DFT results

- GaLaAlCa in F-43m, on the lattice of CaMgLaGa: PBEsol+D3 DOS near E_F (about ±0.2 eV) 0.772 states/eV per atom, average Fermi velocity 4.506 10⁵ m/s
- RaP₂O₆ in P-31m: PET-MAD-S 1.6 (machine-learned potential) polycrystalline shear modulus in the Voigt-Reuss-Hill approximation 67.21 GPa, E_Hill 171.9 GPa, elastic stiffness coefficient c11 305.5 GPa, elastic stiffness coefficient c12 93.85 GPa, elastic stiffness coefficient c13 56.63 GPa, elastic stiffness coefficient c33 185.8 GPa
- Ga₄Zn₃Y in P4/mmm: hybrid DFT (HSE06) calculated band gap 0.00 eV
- Pt₃Ir₆ZrHf₂ in C2/m, -0.75% biaxial strain in the (001) plane: HSEsol calculated band gap 0.00 eV
- Cu₂AgAsTe₄ in I-42m, -1.6% biaxial strain in the (001) plane: optB88-vdW DOS near E_F (about ±0.2 eV) 0.308 states/eV per atom
- In₅N₂PAs₂ in R3m, +2.4% biaxial strain in the (0001) plane: rVV10 DOS near E_F (about ±0.2 eV) 0.091 states/eV per atom
- Mo₄TiNb in P3m1: optB86b-vdW (remark: doubtful: the average over energy may be far from the value at the Fermi level itself, and can even change the other way) DOS near E_F (about ±0.2 eV) 0.715 states/eV per atom
- KNaGe2H6 in Pm: DFT (r2SCAN) direction-averaged optical dielectric constant 3.666, orientationally averaged refractive index in the long-wavelength limit 1.915
- Sr₃AsSb in Pmmn: hybrid DFT (HSE06) ρ 4.278 g cm⁻³, mean nearest-neighbor separation 3.173 Å, lattice parameter a 4.766 Å, cell parameter along the b axis 7.674 Å, unit-cell parameter c 9.755 Å, mean bond length between the Sb site and its 8 nearest neighbours 3.535 Å
- HgP2 in Pna21: HLE17 calculated band gap 1.47 eV
- La4Zr in R-3m, at 2 GPa: HISS DOS near E_F (about ±0.2 eV) 1.138 states/eV per atom
- ordered CuGa₀.₅Al₀.₅Se₂ in I-42m: rMS-RPBEl CBM effective mass 0.08 mₑ
- VPtGa2 in P4/mmm: DFT (PBEsol) ΔE_f -0.35 eV per atom
- ordered Ga₀.₅Al₀.₅N in P4/mmm, -3% uniaxial strain along [100]: DFT (r2SCAN) unit-cell parameter c 4.203 Å, ρ 5.960 g cm⁻³, mean nearest-neighbor separation 2.034 Å, shortest Ga–neighbor distance in the first coordination shell 2.034 Å, longest Ga–neighbour distance in the first coordination sphere 2.101 Å, average lateral strain 0.611 %
- Al₄RuSc₅ in P4/mmm: r2SCAN+D3(BJ) ΔE_f -0.57 eV per atom
- AgTi₂ in I4/mmm, -1% uniaxial strain along [001]: hybrid DFT (HSE06) softest optical mode frequency at q = 0 (negative if unstable) 131.7 cm^-1
- Nb₄Ti in R-3m: DFT (PBEsol) (remark: without LO-TO splitting) highest Γ-point phonon frequency 211 cm^-1
- Al₂AuNi in R3m: vdW-DF2 (remark: without LO-TO splitting) highest Γ-point phonon frequency 311 cm^-1
- ScPtP in F-43m: DFT (r2SCAN) ρ 8.288 g cm⁻³, mean nearest-neighbor separation 2.603 Å, lattice parameter a 6.011 Å, mean bond length between the P site and its 4 nearest neighbours 2.603 Å
- AlGa2PAs2 in I-4m2: DFT (LDA) elastic stiffness coefficient c13 56.41 GPa, elastic stiffness coefficient c33 124.0 GPa, elastic stiffness coefficient c44 60.10 GPa, ν (Hill average) 0.248, hardness (Vickers, empirical estimate) 7.204 GPa, longitudinal sound speed in the polycrystalline material 5.630 km/s
- HfBaN₂ in I-42d: DFT (PBEsol) CBM effective mass 0.35 mₑ
- AlGa₅Sb₅As in P3m1: PET-MAD-S 1.6 (machine-learned potential) elastic stiffness coefficient c44 27.06 GPa, ν (Hill average) 0.246, hardness (Vickers, empirical estimate) 4.899 GPa, longitudinal sound speed in the polycrystalline material 4.280 km/s, transverse sound velocity v_t of the polycrystalline aggregate 2.483 km/s, θ_D from elastic constants 270.6 K
- Sn₂Ru in I4/mcm, +1.6% biaxial strain in the (100) plane: DFT (r2SCAN) calculated band gap 0.00 eV
- Ga₇P₅As₂ in R3m: GFN1-xTB (tight binding) atomic volume 22.9 Å3/atom
- ordered Mg₀.₅Zn₀.₅O in R3m, -1.5% biaxial strain in the (0001) plane, other dimensions held: PET-OMAD-S (machine-learned potential) E_strain 5.310 meV per atom, mean in-plane stress σ_∥ (positive = tensile) -4.895 GPa
- MgAt₂ in P4₂/nmc: HLE17 calculated band gap 3.20 eV
- YLaSiSe in R3m: DFT (r2SCAN) ΔE_f -1.53 eV per atom
- CsF₂ in I4/mmm: WC DOS near E_F (about ±0.2 eV) 0.457 states/eV per atom, average Fermi velocity 5.009 10⁵ m/s
- Cu₃Ga₂LaO₆ in C2/m: DFT (r2SCAN) bulk modulus B_0 141 GPa
- ordered Cd₀.₂₅Zn₀.₇₅O in R-3m: DFT (LDA) calculated band gap 0.30 eV [expt.: Cd0.25Zn0.75O (alloy, P63mc): band gap 2.46 eV (film, near-band-edge luminescence)]
- In₄NSbPAs in Cm, +1.5% uniaxial strain along [010]: hybrid DFT (HSE06) E_strain 1.655 meV per atom, uniaxial stress (+ tensile, − compressive) 1.429 GPa
- Li3AlGa2O6 in P-31m: DFT (PBEsol) atomic volume 8.8 Å3/atom